Simulation summary

formula  space group  experiment  functional  result
tetragonal Zr₂AuAs₄  P4̄m2, #115  -  DFT-PBEsol  elastic stiffness constant C33 162.5 GPa; elastic stiffness constant C44 52.37 GPa; νH 0.308; longitudinal wave speed cL in a polycrystal 4.758 km/s; vt (polycrystal) 2.507 km/s; ΘD (elastic) 312.5 K
rhombohedral HfSeH₂  R3m, #160  -  DFT-r2SCAN  elastic stiffness constant C33 244.1 GPa; elastic stiffness constant C44 59.12 GPa; νH 0.228; longitudinal wave speed cL in a polycrystal 4.918 km/s; vt (polycrystal) 2.920 km/s; ΘD (elastic) 421.8 K
trigonal In₂HfN₃  P3̄m1, #164  -  DFT-HSE06  elastic stiffness constant C33 328.3 GPa; elastic stiffness constant C44 74.76 GPa; νH 0.252; longitudinal wave speed cL in a polycrystal 5.446 km/s; vt (polycrystal) 3.135 km/s; ΘD (elastic) 447.8 K
ZrAl3  R-3m  ZrAl3 (I4/mmm): Poisson's ratio 0.19 (single crystal)  DFT-PBEsol  elastic stiffness constant C33 214.1 GPa; elastic stiffness constant C44 73.80 GPa; highest Gamma-point phonon wavenumber of the calculated cell 329.2 cm⁻¹; νH 0.222; longitudinal wave speed cL in a polycrystal 7.028 km/s; vt (polycrystal) 4.201 km/s